- ordered Ta₀.₅Nb₀.₅WS₄ [#1], -2% biaxial strain in the (100) plane: r2SCAN+D3(BJ) volume per atom 18 Å³ per atom
- MnNaCs₂F₆ [#225]: PBEsol volume per atom 16 Å³ per atom
- SiO₂ [#46], +1.5% biaxial strain in the (001) plane: non-SCC DFTB (tight binding) volume per atom 17 Å³ per atom [observed: unstrained SiO2 (P3221): volume = 12.56 Å³/atom (298 K, diffraction)]
- Sn₂Au₃Ni₃ [#166], +3% biaxial strain in the (10-10) plane: PBEsol volume per atom 16 Å³ per atom